{"formula": "Ca4Hf3O10", "sg": "Pbca, no. 61", "xc": "HSE06", "calculated least direct gap [eV]": 6.23, "density [g/cm³]": 6.36, "energy above competing phases [meV/atom]": 11}
{"formula": "NaLiMgZn2Sn2S8", "sg": "P-4, no. 81", "xc": "derived from HSE06, and from the study of doping limits (r2SCAN, against HSE06's band edges)", "span between the two doping limits [eV]": 0.64}
{"formula": "Cs2CuInBi2", "sg": "Ibam", "xc": "r2SCAN+rVV10", "net magnetic moment [μB/atom]": 0.00}
{"formula": "Ca5Al4Ge4V2O24", "sg": "C2, no. 5", "case": "spin-unpolarized", "xc": "HSE06", "calculated band gap [eV]": 4.20}
{"formula": "Sc3Ni7B2", "sg": "R-3m, no. 166", "xc": "r²SCAN", "net magnetic moment [μB/atom]": 0.00}
{"formula": "CuAu-ordered InGaSb2", "xc": "r2SCAN+rVV10", "formation energy [eV/atom]": -0.19}
{"formula": "Sr2MgHgP2F2", "sg": "P-4m2", "xc": "r2SCAN+rVV10", "net magnetic moment [μB/atom]": 0.00}
{"formula": "Ir3AlSi3", "sg": "P41, no. 76", "xc": "PBEsol", "bulk modulus [GPa]": 213}
{"formula": "Al6TeO12", "sg": "R-3", "xc": "HSE06", "calculated least direct gap [eV]": 5.52, "calculated band gap with spin-orbit coupling [eV]": 5.52}
{"formula": "Zn3Se2S", "sg": "Cmc21, no. 36", "case": "(110)-oriented surface", "xc": "r2SCAN+rVV10", "surface energy [J/m2]": 0.54}
{"formula": "CsZnAmS3", "sg": "Cmcm", "xc": "r²SCAN", "volume [Å³/atom]": 28.6}
{"formula": "NiTa2O6", "sg": "P321, no. 150", "xc": "r2SCAN+U", "calculated least direct gap [eV]": 3.51, "calculated band gap with spin-orbit coupling [eV]": 3.27}
{"formula": "ZrSi", "sg": "Cmmm, no. 65", "xc": "r²SCAN", "volume [Å³/atom]": 19.1, "measured": "ZrSi (Cmcm): volume = 17.49 Å³/atom (diffraction)"}
{"formula": "orthorhombic MgSiN2", "sg": "Pna21, no. 33", "case": "(010)-oriented surface", "xc": "r²SCAN", "remark": "on (010), C next to Mg, H to N", "energy of CH4's fragments side by side in r2SCAN [eV]": 0.31}
{"formula": "AgAu2Sc2InO6", "sg": "C2/m, no. 12", "case": "oxygen vacancy (VO)", "xc": "the study of a defect in HSE06 (with r2SCAN's lattice and size correction)", "distance of the O vacancy's deepest level from a band edge, by HSE06 [eV]": 0.09}
{"formula": "rock salt InTe", "case": "neutral tellurium vacancy (VTe), Te-rich limit", "xc": "r2SCAN+rVV10", "formation energy [eV]": 1.45}
{"formula": "Zr5Al3C", "sg": "P63/mcm, no. 193", "xc": "r²SCAN", "shear modulus [GPa]": 69, "Young's modulus [GPa]": 171}
{"formula": "pyrite-type MgTe2", "xc": "HSEsol", "volume [Å³/atom]": 28.5, "measured": "volume = 28.89 Å³/atom (diffraction)"}
{"formula": "YCuWO6", "sg": "Pna21, no. 33", "xc": "r2SCAN+U", "net magnetic moment [μB/atom]": 0.00}
{"formula": "Ca7Mn16BeAs16", "sg": "Pm, no. 6", "case": "compare: mixture", "xc": "BEEF-vdW", "formation energy in BEEF-vdW [eV per atom]": -0.561, "spread of the formation energy over BEEF-vdW's ensemble [eV per atom]": 0.193, "spread of the energy above the mixture of its competing phases [meV per atom]": 11, "share of the ensemble in which it lies below the mixture of its competing phases [%]": 0.00}
{"formula": "LaCdSb2", "sg": "P4/nmm, no. 129", "case": "(112)-oriented surface", "xc": "r2SCAN+rVV10", "surface energy [J/m2]": 0.53}
{"formula": "Ni4SnSb12", "sg": "Im-3, no. 204", "xc": "r²SCAN", "density [g/cm³]": 7.61, "energy above competing phases [meV/atom]": 74, "cohesive energy [eV/atom]": 3.13, "states at Fermi level [per eV per atom]": 0.55}
{"formula": "GeSeS", "sg": "P42/nmc, no. 137", "xc": "HSE06", "calculated least direct gap [eV]": 1.45, "calculated band gap with spin-orbit coupling [eV]": 1.46}
{"formula": "CaHf12PbGe4C6", "sg": "P-6", "xc": "r²SCAN", "bulk modulus [GPa]": 137}